Calculated properties

With r2SCAN, we obtain for 4H-ZnS (space group P63mc) a length of lattice vector a of 3.808 Å, a lattice constant c of 12.46 Å, a mass per unit volume of 4.137 g/cm3, an avg. NN distance r_NN of 2.333 Å, a shortest bond length from Zn to its first coordination sphere of 2.332 Å and a maximum first-shell bond length around zinc of 2.338 Å. Experimentally, it has a = 3.82, c = 12.48 Å (4H). Experimentally, ZnS (α, wurtzite, P63mc) has a density of 4.08 g/cm³. With HSE06, we obtain for monoclinic Nb2Mg3O8 (space group C2/m) a length of lattice vector a of 10.45 Å, a b lattice parameter of 6.084 Å, a lattice constant c of 5.179 Å, a mass per unit volume of 4.189 g/cm3, an avg. NN distance r_NN of 1.901 Å and an interaxial angle β in the conventional cell of 111.4 degrees. With HSE06, we obtain for tetragonal Bi4Sr3BaCs4 (space group I-42m) (-0.8% biaxial strain in the (001) plane) a length of lattice vector a of 8.241 Å, a lattice constant c of 18.22 Å, a mass per unit volume of 4.746 g/cm3, an avg. NN distance r_NN of 3.578 Å, a shortest bond length from Ba to its first coordination sphere of 3.491 Å and a maximum first-shell bond length around barium of 3.491 Å. Calculations on CdZn3Se2STe (space group Cm) with HSE06 yield a length of lattice vector a of 8.275 Å, a b lattice parameter of 8.280 Å, a lattice constant c of 5.859 Å, a mass per unit volume of 5.180 g/cm3, an avg. NN distance r_NN of 2.469 Å and an interaxial angle β in the conventional cell of 90.40 degrees. With r2SCAN, we obtain for monoclinic AlCoSi (space group P21/m) (at 3 GPa) a length of lattice vector a of 4.517 Å, a b lattice parameter of 3.835 Å, a lattice constant c of 4.807 Å, a mass per unit volume of 4.801 g/cm3, an avg. NN distance r_NN of 2.290 Å and a shortest bond length from Si to its first coordination sphere of 2.238 Å. Calculations on tetragonal Al3Ru4Mo (space group P4/mmm) with r2SCAN yield a length of lattice vector a of 4.255 Å, a lattice constant c of 6.028 Å, a mass per unit volume of 8.844 g/cm3 and an avg. NN distance r_NN of 2.605 Å. With r2SCAN+D3(BJ), we obtain for 4H-SnS2 (+4.5% biaxial strain in the (0001) plane) a length of lattice vector a of 3.823 Å, a lattice constant c of 11.46 Å, a mass per unit volume of 4.184 g/cm3, an avg. NN distance r_NN of 2.615 Å, a shortest bond length from S to its first coordination sphere of 2.614 Å and a maximum first-shell bond length around sulfur of 2.616 Å. Experiment gives unstrained SnS2 (4-layer polytype, P63mc) a = 3.647, c = 11.811 Å. Experiment gives unstrained SnS2 (berndtite, P-3m1) a density of 4.5 g/cm³ (synthetic). With r2SCAN, we obtain for CoAlGe (space group P4/nmm) (+2% biaxial strain in the (110) plane) a length of lattice vector a of 3.939 Å, a lattice constant c of 5.590 Å, a mass per unit volume of 6.075 g/cm3, an avg. NN distance r_NN of 2.470 Å, a shortest bond length from Al to its first coordination sphere of 2.491 Å and a maximum first-shell bond length around aluminum of 2.999 Å. Calculations on tetragonal CaRbCsCl4 (space group I4mm) (-2.4% biaxial strain in the (001) plane) with r2SCAN yield a length of lattice vector a of 5.224 Å, a lattice constant c of 17.15 Å, a mass per unit volume of 2.841 g/cm3, an avg. NN distance r_NN of 2.864 Å, a shortest bond length from Rb to its first coordination sphere of 3.352 Å and a maximum first-shell bond length around rubidium of 3.704 Å. Calculations on tetragonal Li2GeMoN4 (space group I-4) with HSE06 yield a length of lattice vector a of 4.687 Å, a lattice constant c of 8.589 Å, a mass per unit volume of 4.198 g/cm3, an avg. NN distance r_NN of 1.912 Å, a shortest bond length from Ge to its first coordination sphere of 1.848 Å and a maximum first-shell bond length around germanium of 1.848 Å. With PBEsol, we obtain for Cs2Co4Se3S (space group Amm2) a length of lattice vector a of 5.382 Å, a b lattice parameter of 5.381 Å, a lattice constant c of 14.09 Å, a mass per unit volume of 6.271 g/cm3 and an avg. NN distance r_NN of 2.468 Å. With r2SCAN, we obtain for MoSn2 (space group I4/mcm) a length of lattice vector a of 6.787 Å, a lattice constant c of 5.412 Å, a mass per unit volume of 8.882 g/cm3, an avg. NN distance r_NN of 2.838 Å and a mean separation ⟨d⟩ between tin and its 15 closest neighbors of 3.289 Å.